Computed values

Crystal	Space group	Case	measured	Theory	Remark	Result
InPd2Zn	No. 123	neutral Zn-site vacancy, 32 atoms/cell	-	DFT-r2SCAN	-	average outward displacement of the defect's nearest neighbors 0.009 angstrom; max. displacement of host atoms 0.065 angstrom
(10-10)-oriented thallium cobalt trichloride surface	No. 194	d_slab = 11.7 Å	-	PBEsol+DMFT	-	calculated energy band gap 4.0 eV
(1 1 0)-oriented BaH4Mg surface	No. 63	d_slab = 11.8 Å	-	DFT-HSE06	-	electron affinity 0.8 eV
(1 1 0)-oriented HfInSc2 surface	No. 123	d_slab = 9.2 Å	-	mBEEF	-	D(E) averaged from about 0.2 eV below to about 0.2 eV above E_F 1.079 states/eV per atom
(0 1 0)-oriented AsScTe surface	No. 62	d_slab = 5.8 Å	-	MS1	doubtful: it includes the strain energy of another functional's geometry	surface formation energy 1.0 J/m²
(1 0 0)-oriented Al3PdSr surface	No. 107	d_slab = 13.0 Å	-	DFT-r2SCAN	doubtful	D(E) averaged from about 0.2 eV below to about 0.2 eV above E_F 0.475 states/eV per atom
CdF6Rh	No. 148	-	-	DFT-r2SCAN	-	unit cell dimension a 5.125 angstrom; lattice parameter c 14.44 angstrom
PdTl2F6	P-3m1	(10-11) surface, 10.4 Å film	-	DFT-r2SCAN	-	electron affinity 5.8 eV
Ru3Co5Si8	R3	Ir substituting for Co (next to 7 Si), 1 in 10	-	DFT-PBEsol	-	unit cell dimension a 6.421 angstrom; lattice parameter c 15.71 angstrom; mean distance between the dopant and its 7 nearest neighbours 2.472 angstrom; relative variation of the volume per atom 1.463 %
Co2KSe2	No. 139	-	ordered moment 0.72 μB (single crystal, for Co, SQUID-VSM magnetisation)	DFT (LDA)	-	D(E) averaged from about 0.4 eV below to about 0.4 eV above E_F 0.932 states/eV per atom; spin polarization near the Fermi level 18.30 %; maximum local spin moment 0.683 μB
Pd3SeSTe4	Cm	Bi substituting for Te (site 1 of 4), 1 in 12	-	vdW-DF2	-	D(E) averaged from about 0.4 eV below to about 0.4 eV above E_F 0.565 states/eV per atom
(0 0 1)-oriented gadolinium monophosphide surface	No. 225	d_slab = 11.3 Å	-	DFT-r2SCAN	doubtful	spin polarization near the Fermi level 82.43 %
Zr2N2Te	P63/mmc	Cl substituting for Te, 1 in 6	-	DFT-r2SCAN	-	D(E) averaged from about 0.4 eV below to about 0.4 eV above E_F 0.098 states/eV per atom
Sc2Pd2Ag	P4/mbm	(100) surface, 11.0 Å film	-	HISS	doubtful	D(E) averaged from about 0.2 eV below to about 0.2 eV above E_F 0.500 states/eV per atom
GaRh5Y6	No. 71	-	-	HISS	-	D(E) averaged from about 0.4 eV below to about 0.4 eV above E_F 0.422 states/eV per atom
(10-11)-oriented Eu2O2S surface	No. 164	d_slab = 5.9 Å	-	HISS	-	maximum local spin moment 5.945 μB
full-Heusler Co2FeGa	-	substitutional Rh on the Fe site, sublattice concentration 1/8	-	DFT (LDA)	doubtful: it includes the strain energy of another functional's geometry	ΔE_sub 0.6 eV
W2SeTe3	P21/m	-	-	rev-vdW-DF2	-	calculated direct gap E_g,dir 0.857 eV
As3Ti4	No. 220	substitutional Si on the As site, sublattice concentration 1/12	-	PET-OMAD-S (machine-learned potential)	-	ΔE_sub 0.4 eV
(1 1 0)-oriented Rh2ScZr surface	No. 225	d_slab = 4.6 Å	-	PET-OMat-S (machine-learned potential)	-	surface formation energy 1.4 J/m²
FeNiO6Sr2	No. 225	-	-	DFT-r2SCAN	-	unit cell dimension a 7.592 angstrom
Fe2Co3	R-3m	(10-11) surface, 8.5 Å film	-	PET-OMat-S (machine-learned potential)	not the ground state	surface formation energy 2.5 J/m²
(1 0 0)-oriented CCrNTi surface	No. 99	d_slab = 10.3 Å	-	PBEsol+DMFT	-	calculated energy band gap 0.0 eV
ISY	No. 59	-	ISY (hexagonal): density 4.03 g/cm³ (X-ray density)	HSE06+D3	-	unit cell dimension a 4.173 angstrom; cell parameter along the b axis 5.316 angstrom; lattice parameter c 9.475 angstrom; ρ_calc 3.917 g/cm3; mean NN distance 2.813 angstrom; avg. interlayer spacing 9.476 angstrom
Al2C2Ti3W	No. 156	neutral Al antisite on the C site (next to 6 Ti), 32-atom simulation cell, with respect to the elemental phases	-	DFT (LDA)	doubtful: it includes the strain energy of another functional's geometry	E_f 5.7 eV
Ti4ZnAl11	P4mm	-	-	HISS	-	D(E) averaged from about 0.4 eV below to about 0.4 eV above E_F 0.254 states/eV per atom
Ba5Bi2O2	No. 12	-	-	DFT-r2SCAN	-	CBM effective mass 0.74 m_0
CoIrTa4	No. 124	-	-	DFT-PBEsol	without LO-TO splitting	maximum zone-center phonon frequency (no LO-TO splitting) 311 cm^-1
V3Mo2Pd	P4/mmm	(101) surface, 8.7 Å film	-	DFT-r2SCAN	-	surface formation energy 2.5 J/m²
(1 0 0)-oriented Hg4MgSeTe4 surface	No. 44	d_slab = 6.8 Å	-	DFT-r2SCAN	-	calculated energy band gap 1.0 eV
(0 1 0)-oriented CuLa2Sn6 surface	No. 38	d_slab = 4.5 Å	-	DFT-PBEsol	-	surface formation energy 0.9 J/m²
AgAuCaSr	No. 216	-	-	DFT-PBEsol	without LO-TO splitting	maximum zone-center phonon frequency (no LO-TO splitting) 168 cm^-1